Simulation summary

[TM] tetragonal NbMo2W (space group P4/mmm, tetragonal): average volume per atom = 16 A^3/atom
[DFT (LDA)] TlSe-type InGaTe2 (space group I4/mcm): average volume per atom = 28 A^3/atom
[DFT-PBEsol] rhombohedral Li4ZnN2 (space group R-3m, rhombohedral): average volume per atom = 10 A^3/atom
[optPBE-vdW] BeH2 (space group I-42d): average volume per atom = 8 A^3/atom [measured: BeH2 (Ibam): volume 8.09 Å³/atom (diffraction)]
[r2SCAN+rVV10] orthorhombic Nb5V (space group Cmmm, orthorhombic): average volume per atom = 17 A^3/atom
[r2SCAN+D3(BJ)-ATM+SOC] trigonal RbKCsRhH6 (space group P3m1, trigonal): average volume per atom = 22 A^3/atom
[vdW-DF3-opt1] orthorhombic InGa2P2Sb (space group Imm2, orthorhombic): average volume per atom = 25 A^3/atom
[DFT-r2SCAN] YTaN2O (space group Pmc21): average volume per atom = 13 A^3/atom